{"formula": "ordered Cd0.5Zn0.5Se", "sg": "P-4m2, no. 115", "xc": "GGA-PBEsol", "bulk modulus B0 [GPa]": 59}
{"formula": "WVS2Se2", "sg": "P3m1", "case": "+3% biaxial strain in the (0001) plane, other dimensions held", "xc": "PBE+D3(BJ)", "mean NN distance [Å]": 2.443, "minimum first-shell coordination distance d_min of Se [Å]": 2.513, "longest Se bond length in the first coordination shell [Å]": 2.552}
{"formula": "Ge5Si", "sg": "P-3m1, no. 164", "case": "-3% biaxial strain in the (0001) plane", "xc": "SCAN", "remark": "doubtful: the gap is so narrow that the bands may be crossed or inverted", "computed minimum direct band gap [eV]": 0.448}
{"formula": "ordered Ge0.5Si0.5O2", "sg": "C2221, no. 20", "case": "+1.2% shear strain between [010] and [100]", "xc": "GGA-PBE", "harmonic mean of the directional hole effective masses [m₀]": 2.655, "E_strained − E_unstrained [meV per atom]": 0.165, "τ_shear [GPa]": 0.314}
{"formula": "W2TiIrO8", "sg": "Cmm2, no. 35", "xc": "PET-OMat-S (machine-learned potential)", "remark": "doubtful: it relaxed to a cell whose proportions differ from the given one's by over 8%", "mean atomic volume [Å^3/atom]": 12}
{"formula": "Ta3VS10", "sg": "P-4, no. 81", "xc": "GGA-PBEsol", "remark": "doubtful", "average electron effective mass [m₀]": 1.04}
{"formula": "ordered In0.75Ga0.25N", "sg": "Pm, no. 6", "case": "+2% uniaxial strain along [010]", "xc": "GFN1-xTB (tight binding)", "E_strained − E_unstrained [meV per atom]": 1.843, "σ (uniaxial, tension positive) [GPa]": 1.836}
{"formula": "YSeH", "sg": "P-6m2", "case": "+1% biaxial strain in the (0001) plane", "xc": "GGA-PBE", "lattice constant a [Å]": 3.882, "lattice constant c [Å]": 3.902, "density ρ [g cm⁻³]": 5.506, "mean NN distance [Å]": 2.485, "minimum first-shell coordination distance d_min of Y [Å]": 2.241, "longest Y bond length in the first coordination shell [Å]": 2.241, "observed": "unstrained YSeH (P-6m2): a = 3.833 Å"}
{"formula": "ordered Si0.5Ge0.25Sn0.25", "sg": "R3m, no. 160", "case": "-1.5% uniaxial strain along [11-20]", "xc": "GFN1-xTB (tight binding)", "mean atomic volume [Å^3/atom]": 24}
{"formula": "SrYCoO4", "sg": "I4mm, no. 107", "xc": "DFT-LDA", "average DOS within approximately ±0.4 eV of the Fermi level [states/eV per atom]": 0.366}
{"formula": "TaGe", "sg": "Fm-3m, no. 225", "xc": "r2SCAN meta-GGA", "computed electronic band gap [eV]": 0.0}
{"formula": "thortveitite-type Y2Si2O7", "xc": "GW (G₀W₀@PBEsol)", "computed minimum direct band gap [eV]": 6.899}